formula	space group	theory	refractive index	birefringence	experiment
NaCoSe2	P-3m1, trigonal	r2SCAN, of the electrons alone	3.460	1.190	-
LiAlS2	Pna21, orthorhombic	r2SCAN, of the electrons alone	1.997	0.033	-
Pr2O3	P-4m2	r2SCAN, of the electrons alone, at long wavelengths	2.045	0.132	-
MgTiF6	Fm-3m, cubic	r2SCAN, of the electrons alone, at long wavelengths	1.460	0.000	-
Ba3In2MoO9	P-3m1, trigonal	r2SCAN, of the electrons alone, at long wavelengths	2.180	0.010	-
tetragonal BiOI	P4/nmm, tetragonal	r2SCAN, of the electrons alone, at long wavelengths	2.566	0.513	-
SrTh2N2F4	I4/mmm, tetragonal	r2SCAN, of the electrons alone	1.973	0.322	-
Ca2PF	Pmmn, orthorhombic	r2SCAN, of the electrons alone, at long wavelengths	2.334	0.406	-
K3VO4	I-42m	r2SCAN, of the electrons alone, at long wavelengths	1.575	0.000	-
scheelite-type PbWO4	-	r2SCAN, of the electrons alone, at long wavelengths	2.137	0.062	refractive index = 2.3 (single crystal), size of the birefringence = 0.08 (stolzite, at 589 nm)
K2Be2O3	P-1	r2SCAN, of the electrons alone, at long wavelengths	1.531	0.032	-
LaBN2	R-3m, rhombohedral	r2SCAN, of the electrons alone, at long wavelengths	2.111	0.252	-
LiSr2AgSb2	Pmmn, orthorhombic	r2SCAN, of the electrons alone, at long wavelengths	3.190	0.213	-
Cs2YAcS4	R-3m	r2SCAN, of the electrons alone, at long wavelengths	2.084	0.140	-
Pt2P3S	P-1, triclinic	r2SCAN, of the electrons alone	3.744	0.259	-
CdClF	P4/nmm, tetragonal	r2SCAN, of the electrons alone, at long wavelengths	1.890	0.167	-
MgMoO4	I41/amd	r2SCAN, of the electrons alone, at long wavelengths	1.839	0.042	MgMoO4 (C2/m): refractive index = 1.84 (powder, at 589 nm, greatest principal value, grain immersion in white light)
RbPd2Se3	R-3m, rhombohedral	r2SCAN, of the electrons alone	3.218	1.418	-
FeTiS	F-43m, cubic	r2SCAN, of the electrons alone	4.355	0.000	-
CaPb2S3	P-3m1	r2SCAN, of the electrons alone, at long wavelengths	2.892	0.123	-
LiCaVO4	Imma, orthorhombic	r2SCAN, of the electrons alone	1.862	0.052	-
Na2Al2Si3O10·2H2O	Fdd2, orthorhombic	r2SCAN, of the electrons alone, at long wavelengths	1.484	0.012	refractive index = 1.48 (natrolite, at 589 nm), size of the birefringence = 0.013 (natrolite, at 589 nm)
Mg6V4As2O21	C2, monoclinic	r2SCAN, of the electrons alone, at long wavelengths	1.910	0.173	-
Sb2SeS2	P3m1, trigonal	r2SCAN, of the electrons alone, at long wavelengths	3.852	1.563	-